First-principles data

| Formula | Space group | Method | Shear modulus [GPa] | Young's modulus [GPa] | experiment |
|---|---|---|---|---|---|
| trigonal MgGa2Hf2Se8 | P-3m1, #164 | r2SCAN+rVV10 | 20 | 51 | - |
| Cu(O2)2 | Pnnm | r2SCAN+U+rVV10 | 36 | 96 | - |
| wurtzite-stannite Cu2CdSiS4 | - | r2SCAN meta-GGA | 31 | 82 | - |
| Pd5AgAu3In | P4/nmm | r2SCAN meta-GGA | 36 | 100 | - |
| Na6Sn2(BO3)4(SO4) | Fd-3 | r2SCAN meta-GGA | 43 | 108 | - |
| Rb2HgSe2 | C2/m | r2SCAN+rVV10 | 5 | 12 | - |
| monoclinic CuAlP4 | P21/c, #14 | r2SCAN meta-GGA | 48 | 121 | - |
| tetragonal Lu2CrO6 | I-42m, #121 | r2SCAN meta-GGA | 43 | 116 | - |
| Ba6Mg19Al4 | I4/mmm | r2SCAN meta-GGA | 23 | 54 | - |
| LaPd5Cu2 | I4/mmm | r2SCAN meta-GGA | 43 | 117 | - |
| orthorhombic RbSbS3 | Pca21, #29 | r2SCAN+rVV10 | 10 | 26 | - |
| tetragonal Ti3Rh2Au2 | I4/mmm, #139 | r2SCAN meta-GGA | 55 | 150 | - |
| Mn2B | Cmcm | r2SCAN meta-GGA | 132 | 295 | - |
| cubic Ti6Co8Be15 | Fm-3m, #225 | r2SCAN meta-GGA | 99 | 235 | - |
| TiSn3O8 | Pmm2 | r2SCAN meta-GGA | 98 | 251 | - |
| tetragonal Rh3Pb3Bi4 | I4/mcm, #140 | r2SCAN+rVV10 | 25 | 69 | - |
| monoclinic Hg3SeS2 | Cc, #9 | r2SCAN+rVV10 | 13 | 36 | - |
| CuMg32V7O40 | P4/m | r2SCAN+U | 123 | 298 | - |
| cubic BaPdSi | P213, #198 | r2SCAN meta-GGA | 27 | 70 | - |
| half-Heusler HfCoSb | F-43m | r2SCAN meta-GGA | 92 | 229 | Young's modulus 192 GPa (sound velocities) |
| tetragonal ZnBeS2 | P41212, #92 | r2SCAN+rVV10 | 29 | 79 | - |
| monoclinic Rb2Ga2O(BO3)2 | P21/c, #14 | r2SCAN meta-GGA | 16 | 42 | - |
| cubic ordered K0.875Li0.125Si | Pa-3, #205 | r2SCAN meta-GGA | 10 | 26 | - |
| Sn2Se3 | C2/m | r2SCAN+rVV10 | 11 | 29 | - |